Rh3ReAs4 (No. 6) by HSE06 hybrid DFT => volume 15.3 Å3/atom
Hf4Ta4MnRu7 (P-43m) by OFR2 => volume 15.8 Å3/atom
Nb2Ir3Ru3 (No. 164) by MS1 => volume 14.5 Å3/atom
La2PbHfO6 (No. 146) by r2SCAN meta-GGA => volume 16.2 Å3/atom
HfSb (No. 160) by PET-OMat-S (machine-learned potential) => volume 24.6 Å3/atom
ordered CoGa0.8Al0.2 (No. 123), -1.5% uniaxial strain along [110] by DFT (PBEsol) => volume 11.4 Å3/atom
Ba6AlSbP (No. 174) by r2SCAN meta-GGA => volume 40.3 Å3/atom
Sc3In3SnSe8 (R-3m), at 4 GPa by PET-MAD-S 1.6 (machine-learned potential) => volume 24.2 Å3/atom
MgIn2S4 (magnesium thioindate) (No. 166) by vdW-DF3-opt2 => volume 23.8 Å3/atom; vs experiment: MgIn2S4 (Fd-3m): volume = 21.80 Å³/atom (diffraction)
TiSn2O6 (No. 163) by MACE-MPA-0 (machine-learned potential) => volume 11.7 Å3/atom
Ca2ScBiO6 (R-3) by TPSS => volume 13.6 Å3/atom
Hf3V2O10 (No. 166) by PET-OMat-S (machine-learned potential) => volume 10.3 Å3/atom
Nb2V3Mo (No. 166) by HSE06 hybrid DFT => volume 15.4 Å3/atom
h-boron nitride by rev-vdW-DF2 => volume 8.9 Å3/atom; vs experiment: volume = 9.04 Å³/atom (diffraction)
Cu2CdTiTe4 (No. 121) by r2SCAN meta-GGA => volume 29.0 Å3/atom
ZrGe (zirconium monogermanide) (No. 62) by optB86b-vdW => volume 18.9 Å3/atom